According to DFT (PBEsol), a 2D slab of In₃Al₂GaS₆ has a unit cell dimension a of 6.386 Å, an average nearest-neighbor distance of 2.411 Å and a height difference Δz between the highest and lowest atoms of 4.941 Å. At the DFT-LDA level, cotunnite hafnium dioxide (+2% biaxial strain in the (010) plane) shows a volume of 9.7 Å3/atom. Experiment gives unstrained HfO2 (P21/c) a volume of 11.53 Å³/atom (diffraction). At the PBE+D3(BJ) level, MgSn₅O₆ (P4mm, No. 99) (+2.4% biaxial strain in the (001) plane, other dimensions held) shows a calculated Eg of 0.87 eV. At the DFT (PBE) level, lead zirconium oxide (Amm2, No. 38) (+2% uniaxial strain along [010]) shows an effective mass of electrons of 0.36 m0. According to PBE+U, MgCdAl₄O₈ (F4̄3m, No. 216) has a calculated minimum direct energy gap of 3.646 eV. At the GFN1-xTB (tight binding) level, InAl₃P₄ (R3m, No. 160) shows a volume of 22.7 Å3/atom. According to DFT-LDA, TiIr₃O₈ (P2/m, No. 10) (+3% uniaxial strain along [001]) has a longest Ti bond length in the first coordination shell of 1.971 Å and an average transverse strain of -1.347 %. At the r2SCAN meta-GGA level, a 2D slab of CaH₂O₂ (on the lattice of CdH2O2) shows a VBM depth below vacuum of 5.18 eV. According to GFN1-xTB (tight binding), WMoS4 (R3m) (+1% biaxial strain in the (0001) plane) (remark: doubtful: it relaxed to a cell whose proportions differ from the given one's by over 8%) has a volume of 17.4 Å3/atom. At the r2SCAN meta-GGA level, CdSiNSb (P3m1, No. 156) shows a volume of 21.2 Å3/atom. At the DFT (PBEsol) level, lithium iodide (Fm3̄m, No. 225) (at 2 GPa) (remark: without LO-TO splitting) shows a top zone-centre optical mode of 201 cm-1. Experiment gives LiI (Fm-3m) a highest zone-centre phonon of 144 cm⁻¹ (film, far-infrared transmission). At the DFT (PBEsol) level, rock-salt niobium(IV) carbide (on the lattice of NbN) shows a K0 of 391 GPa. Experiment gives unstrained NbC (Fm-3m) a bulk modulus of 300 GPa (room-temperature experiment of Brown et al. 1966).